{"compound": "Al3CO2", "space_group": "P3, No. 143", "method": "r2SCAN+rVV10", "E_f [eV/atom]": -1.8}
{"compound": "GeW2O7", "space_group": "C2, No. 5", "method": "r2SCAN+U+rVV10", "D_calc [g/cm^3]": 8.59, "energy relative to competing phases [meV/atom]": 62}
{"compound": "Ta2CoZn", "space_group": "C2/m, No. 12", "system": "non-spin-polarized", "method": "DFT (r2SCAN)", "atomic volume [Å³/atom]": 15}
{"compound": "CaIr2O5", "space_group": "Pm, No. 6", "method": "DFT (r2SCAN)", "remark": "the magnetic order is undecided", "maximum atomic magnetic moment μ_max [Bohr magnetons]": 0.59, "magnetic polarization J [T]": 0.02, "magnitude of the spin polarisation P at the Fermi energy [%]": 14, "energy gain of the FM state over the most stable alternative spin configuration [meV per magnetic atom]": -1}
{"compound": "yttrium orthovanadate (YVO4)", "space_group": "P21/c, No. 14", "system": "(120) surface", "method": "DFT (r2SCAN)", "specific surface energy [J m⁻²]": 0.7}
{"compound": "LiLuScTaO6", "space_group": "Pm", "method": "G0W0 from r2SCAN", "computed direct–fundamental quasiparticle gap difference (G₀W₀, electron–hole interaction neglected) [eV]": 0.00}
{"compound": "LiHgInSb2", "space_group": "R3m", "method": "r2SCAN+rVV10", "D_calc [g/cm^3]": 6.54, "cohesive energy of the solid [eV/atom]": 2.36, "density of states at the Fermi energy [per eV per atom]": 0.01}
{"compound": "calcium carbide (CaC2)", "space_group": "I4/mmm, No. 139", "system": "compare: mixture", "method": "RPBE", "V_0 (RPBE) [Å³/atom]": 16.88, "formation energy computed using the RPBE functional [eV/atom]": -0.002, "experiment": "formation enthalpy = -59.8 kJ/mol (C11, 298 K); CaC2 (P-1): volume = 16.32 Å³/atom (diffraction)"}
{"compound": "ZnRuF7", "space_group": "C2/c, No. 15", "method": "r2SCAN+rVV10", "atomic volume [Å³/atom]": 13}
{"compound": "Mn6As2Te3", "space_group": "Cmme", "method": "r2SCAN+rVV10", "maximum atomic magnetic moment μ_max [Bohr magnetons]": 4.17, "magnetic polarization J [T]": 0.00, "energy gain of the FM state over the most stable alternative spin configuration [meV per magnetic atom]": -411}
{"compound": "tin sesquiselenide (Sn2Se3)", "space_group": "Pnma, No. 62", "method": "r2SCAN+rVV10", "computed bandgap [eV]": 0.3}
{"compound": "Mo3BN6", "space_group": "Cmc21, No. 36", "system": "non-spin-polarized", "method": "DFT (r2SCAN)", "atomic volume [Å³/atom]": 10}
{"compound": "K3TiMn2As3S", "space_group": "Cm", "system": "(110) surface", "method": "r2SCAN+rVV10", "remark": "may be polar", "specific surface energy [J m⁻²]": 0.6}
{"compound": "CaFeN", "space_group": "P42/mmc, No. 131", "method": "DFT (PBEsol)", "E_f [eV/atom]": -0.6}
{"compound": "Zr2WSe7", "space_group": "P-3m1, No. 164", "method": "r2SCAN+rVV10", "remark": "the magnetic order is undecided", "maximum atomic magnetic moment μ_max [Bohr magnetons]": 0.18, "magnetic polarization J [T]": 0.02, "magnitude of the spin polarisation P at the Fermi energy [%]": 3, "energy gain of the FM state over the most stable alternative spin configuration [meV per magnetic atom]": 0.0}
{"compound": "GeW2S6", "space_group": "C2/m, No. 12", "method": "r2SCAN+rVV10", "E_f [eV/atom]": -0.6}